With hybrid DFT (HSE06), we obtain for pentaniobium trisilicide (I4/mcm) a volume of 15.9 Å^3/atom. Measurements on it find a volume of 16.03 Å³/atom (diffraction).

With AM05, we obtain for α-magnesium hydride a volume of 10.2 Å^3/atom. When MgH2 (P42/mnm) is measured, the volume is 10.27 Å³/atom (diffraction).

With B3LYP, we obtain for manganese germanium diarsenide (I-42d) a volume of 24.9 Å^3/atom.

Calculations on Ca3Fe2Si3O12 (Ia-3d) with r2SCAN+rVV10 yield a volume of 10.9 Å^3/atom. Experiment gives Ca3Fe2Si3O12 (Ia-3d) a volume of 10.96 Å³/atom (diffraction).

Calculations on monoclinic thallium gallium diselenide with r2SCAN+D4 yield a volume of 29.4 Å^3/atom. When it is measured, the volume is 28.00 Å³/atom (diffraction).

With revPBE, we obtain for orthorhombic lead bromide a volume of 52.0 Å^3/atom. Experimentally, it has a volume of 30.34 Å³/atom (diffraction).

With hybrid DFT (HSE06), we obtain for scacchite (manganese(II) chloride) a volume of 26.4 Å^3/atom.

Calculations on cementite (iron carbide) with hybrid DFT (HSE06) yield a volume of 10.2 Å^3/atom. Experiment gives it a volume of 9.70 Å³/atom (300 K, diffraction).

With r2SCAN+U, we obtain for Co4Nb2O9 (P-3c1) a volume of 10.9 Å^3/atom. Measurements on it find a volume of 10.93 Å³/atom (297 K, diffraction).

Calculations on post-perovskite calcium iridate with revPBE+D3 yield a volume of 11.3 Å^3/atom. When CaIrO3 (Cmcm) is measured, the volume is 11.34 Å³/atom (diffraction).

With PET-OMATPES (a learned potential that was trained on r2SCAN), at its own relaxed structure and not DFT's, we obtain for GdNi (Cmcm) a volume of 20.3 Å^3/atom. Measurements on GdNi (Cmcm) find a volume of 20.66 Å³/atom (diffraction).

With r2SCAN+rVV10, we obtain for TlPbI3 (Cmcm) a volume of 40.6 Å^3/atom. In experiments on it, the volume is 40.81 Å³/atom (diffraction).

Calculations on AsSeI (P2_1/c) with PBE+D3 yield a volume of 28.1 Å^3/atom. In experiments on it, the volume is 30.09 Å³/atom (diffraction).

With HSE06+D3, we obtain for Sr-122 (I4/mmm) a volume of 19.5 Å^3/atom. In the lab, SrFe2As2 (I4/mmm) shows a volume of 19.04 Å³/atom (diffraction).

With OFR2, we obtain for cubic zinc sulfide a volume of 19.2 Å^3/atom. Measurements on it find a volume of 19.78 Å³/atom (diffraction).

Calculations on AlB2-type chromium diboride (P6/mmm) with rVV10 yield a volume of 7.7 Å^3/atom. Experimentally, it has a volume of 7.82 Å³/atom (diffraction).

Calculations on zircon terbium vanadate with AM05 yield a volume of 13.3 Å^3/atom. In the lab, TbVO4 (I41/amd) shows a volume of 13.58 Å³/atom (diffraction).

With PBE+D3, we obtain for FeB-type lanthanum monosilicide a volume of 24.7 Å^3/atom. Experiment gives LaSi (Pnma) a volume of 25.16 Å³/atom (diffraction).

With DFT (r2SCAN), we obtain for orthorhombic yttrium barium copper oxide a volume of 13.2 Å^3/atom. Measurements on it find a volume of 13.30 Å³/atom (diffraction).

Calculations on α-pentatantalum trisilicide (I4/mcm) with PET-MAD (a learned potential that was trained on r2SCAN), at its own relaxed structure and not DFT's yield a volume of 15.8 Å^3/atom. When it is measured, the volume is 15.44 Å³/atom (diffraction).

Calculations on hcp cadmium with AM05 yield a volume of 21.1 Å^3/atom. Measurements on it find a volume of 21.59 Å³/atom (diffraction).

Calculations on cubic lanthanum dihydride with DFT (r2SCAN) yield a volume of 15.2 Å^3/atom. When LaH2 (Fm-3m) is measured, the volume is 15.00 Å³/atom (diffraction).

Calculations on sodium ditungstate (Cmce) with DFT (PBE) yield a volume of 15.1 Å^3/atom. When it is measured, the volume is 14.36 Å³/atom (diffraction).

Calculations on ferrous metasilicate orthopyroxene with DFT (LDA) (remark: it relaxed far from the starting structure) yield a volume of 10.5 Å^3/atom. As measured, FeSiO3 (Pbca) has a volume of 10.94 Å³/atom (diffraction).

Calculations on Ca5(BO3)3F (Cm) with PBE+D3 yield a volume of 12.6 Å^3/atom. Experiment gives Ca5(BO3)3F (Cm) a volume of 12.59 Å³/atom (diffraction).

With r2SCAN+D3, we obtain for YbFe2O4 (R-3m) a volume of 12.1 Å^3/atom. Measurements on it find a volume of 12.33 Å³/atom (diffraction).

With PBE0, we obtain for hexagonal perovskite Ba3MgSb2O9 a volume of 14.3 Å^3/atom. Experimentally, Ba3MgSb2O9 (P63/mmc) has a volume of 14.21 Å³/atom (diffraction).

With BEEF-vdW, we obtain for Bi4GeTe7 (P-3m1) a volume of 36.0 Å^3/atom.

With revPBE, we obtain for sodium metasilicate (Cmc2_1) a volume of 13.8 Å^3/atom. Experimentally, it has a volume of 12.58 Å³/atom (diffraction).

Calculations on AgIO3 (Pca21) with DFT (PBEsol) yield a volume of 15.0 Å^3/atom. When it is measured, the volume is 15.94 Å³/atom (diffraction).

Calculations on EuMg2Sb2 (P-3m1) with r2SCAN+rVV10 yield a volume of 29.1 Å^3/atom. Experimentally, EuMg2Sb2 (P-3m1) has a volume of 29.49 Å³/atom (diffraction).

Calculations on Ba2In2Se5 (Pbca) with r2SCAN+D4 yield a volume of 31.1 Å^3/atom. In the lab, it shows a volume of 30.57 Å³/atom (diffraction).